Calculated properties

With PBEsol, we obtain for ordered Ga<sub>0.125</sub>Al<sub>0.875</sub>P (Pm) a hole mass (harmonic mean over directions) of 0.415 m_e, a shear modulus (Hill average) of 44.84 GPa, a Young's modulus (Hill average) of 114.7 GPa, a Poisson's ratio (Hill average) of 0.279 and a Vickers hardness (empirical estimate) of 6.771 GPa.

Calculations on Cu2GaAlO4 (P2/m) with mBJ (remark: doubtful) yield a hole mass (harmonic mean over directions) of 1.317 m_e.

Calculations on monoclinic HfO2 (P21/c) (+4.5% biaxial strain in the (001) plane) with vdW-DF-cx (remark: doubtful) yield a hole mass (harmonic mean over directions) of 2.646 m_e.

Calculations on Ca<sub>2</sub>ZnMoO<sub>6</sub> (I4/m) with PBEsol (remark: doubtful) yield a hole mass (harmonic mean over directions) of 0.702 m_e.

Calculations on Ge4HfSnO8 (P2/m) with r²SCAN yield a hole mass (harmonic mean over directions) of 1.316 m_e.

With GLLB-SC, we obtain for Ge<sub>3</sub>Hf<sub>3</sub>N<sub>8</sub> (P-6) a hole mass (harmonic mean over directions) of 1.690 m_e.

Calculations on ordered MoS<sub>1.75</sub>Se<sub>0.25</sub> (P3m1) (at 1 GPa) with optB88-vdW yield a hole mass (harmonic mean over directions) of 0.891 m_e.

Calculations on CrAl3O6 (R3) (at 3 GPa) with SCAN (remark: doubtful) yield a hole mass (harmonic mean over directions) of 4.956 m_e.

With PBEsol+SOC, we obtain for ordered Sn<sub>0.25</sub>Si<sub>0.75</sub>C (P-43m) a hole mass (harmonic mean over directions) of 0.602 m_e.

With PBEsol, we obtain for ordered Ga<sub>0.25</sub>Al<sub>0.75</sub>As<sub>0.25</sub>Sb<sub>0.75</sub> (Cm) (+1% biaxial strain in the (100) plane) a hole mass (harmonic mean over directions) of 0.111 m_e, an energy relative to the unstrained cell of 2.005 meV/atom and a mean in-plane stress, positive in tension of 1.184 GPa.

Calculations on Ge2ZrSnO6 (R3m) with PBEsol yield a hole mass (harmonic mean over directions) of 2.001 m_e.

With r²SCAN, we obtain for thallium pyrovanadate (P-3m1) (-1% uniaxial strain along [1-100]) a hole mass (harmonic mean over directions) of 0.718 m_e.

With r2SCAN+rVV10, we obtain for Sn5Ge3O8 (Imm2) (+2.25% biaxial strain in the (001) plane) (remark: doubtful) a hole mass (harmonic mean over directions) of 1.424 m_e.

Calculations on Fe<sub>2</sub>Si<sub>3</sub> (P-4c2) with PBEsol (remark: doubtful: the gap is so narrow that the bands may be inverted) yield a hole mass (harmonic mean over directions) of 0.553 m_e.

Calculations on MnN<sub>2</sub>O<sub>6</sub> (Pa-3) (+2% uniaxial strain along [111], other dimensions held) with PBEsol yield a hole mass (harmonic mean over directions) of 3.590 m_e, a largest spin moment on one atom of 4.494 μB, an energy relative to the unstrained cell of 0.395 meV/atom and a uniaxial stress, positive in tension of 1.134 GPa.

With PBE, we obtain for ordered Sc<sub>0.5</sub>In<sub>0.5</sub>N (R-3m) (-1.5% uniaxial strain along [0001]) a hole mass (harmonic mean over directions) of 0.417 m_e, an energy relative to the unstrained cell of 2.865 meV/atom and a uniaxial stress, positive in tension of -4.776 GPa.

With PBEsol, we obtain for ordered Ge<sub>0.2</sub>Si<sub>0.8</sub> (R3m) (+1.5% biaxial strain in the (0001) plane, other dimensions held) a hole mass (harmonic mean over directions) of 0.196 m_e, an energy relative to the unstrained cell of 6.110 meV/atom and a mean in-plane stress, positive in tension of 3.158 GPa.

With r²SCAN, we obtain for TiPtS<sub>4</sub> (P2/m) a hole mass (harmonic mean over directions) of 0.480 m_e.

With PBE, we obtain for hafnium(IV) nitride (I-43d) (remark: doubtful) a hole mass (harmonic mean over directions) of 1.320 m_e.

With PBEsol, we obtain for B<sub>3</sub>NP<sub>2</sub> (Imm2) (+3% biaxial strain in the (100) plane) a hole mass (harmonic mean over directions) of 0.290 m_e, an energy relative to the unstrained cell of 28.58 meV/atom and a mean in-plane stress, positive in tension of 15.41 GPa.

Calculations on ordered Ge<sub>1.5</sub>Si<sub>1.5</sub>N<sub>4</sub> (Pm) (+0.75% biaxial strain in the (100) plane) with PBEsol yield a hole mass (harmonic mean over directions) of 1.189 m_e, an energy relative to the unstrained cell of 1.514 meV/atom and a mean in-plane stress, positive in tension of 2.884 GPa.

With GFN1-xTB (tight binding), we obtain for 21R-silicon carbide (+4.5% shear strain between [0001] and [1-100]) a hole mass (harmonic mean over directions) of 0.901 m_e. In experiments on unstrained SiC (4H, P63mc), the hole mass is 1 m_e (300 K).

Calculations on ordered In<sub>0.25</sub>Ga<sub>0.5</sub>Al<sub>0.25</sub>Se (P3m1) (+2% biaxial strain in the (0001) plane, other dimensions held) with PBE+D4 yield a hole mass (harmonic mean over directions) of 0.212 m_e.

Calculations on cubic perovskite cesium lead chloride with r2SCAN+D3(BJ) yield a hole mass (harmonic mean over directions) of 0.206 m_e.

With GLLB-SC, we obtain for GeSi<sub>5</sub>C<sub>6</sub> (P3m1) (-3% uniaxial strain along [11-20]) a hole mass (harmonic mean over directions) of 0.549 m_e.

With TPSS, we obtain for InAu<sub>7</sub>O<sub>4</sub> (C2/m) (+3% biaxial strain in the (100) plane) (remark: doubtful) a hole mass (harmonic mean over directions) of 1.321 m_e.

With LDA, we obtain for ScYAl<sub>2</sub>O<sub>6</sub> (P-3m1) (+1.6% biaxial strain in the (11-20) plane, other dimensions held) a hole mass (harmonic mean over directions) of 1.164 m_e.

With r²SCAN, we obtain for ordered Hf<sub>0.5</sub>Ti<sub>0.5</sub>Br<sub>4</sub> (P2) (remark: doubtful) a hole mass (harmonic mean over directions) of 1.295 m_e.

With PBE, we obtain for ordered Hf<sub>0.75</sub>Zr<sub>0.25</sub>O<sub>2</sub> (P-4m2) (+2% biaxial strain in the (100) plane, other dimensions held) (remark: doubtful) a hole mass (harmonic mean over directions) of 1.334 m_e.

Calculations on CaMg<sub>2</sub>Bi<sub>2</sub> (P-3m1) (-0.5% biaxial strain in the (0001) plane) with PBE+D3(BJ) yield a hole mass (harmonic mean over directions) of 0.118 m_e, an energy relative to the unstrained cell of 0.381 meV/atom and a mean in-plane stress, positive in tension of -0.440 GPa. As measured, unstrained CaMg2Bi2 (P-3m1) has a hole mass of 0.46 m_e (single crystal, density-of-states mass from room-temperature Seebeck and Hall data).

With PBEsol, we obtain for ordered Hf<sub>0.5</sub>Zr<sub>0.5</sub>O<sub>2</sub> (Pmmn) (+0.75% biaxial strain in the (001) plane) (remark: doubtful) a hole mass (harmonic mean over directions) of 1.519 m_e.

Calculations on SiGe (I-4m2) with PBE yield a hole mass (harmonic mean over directions) of 0.121 m_e.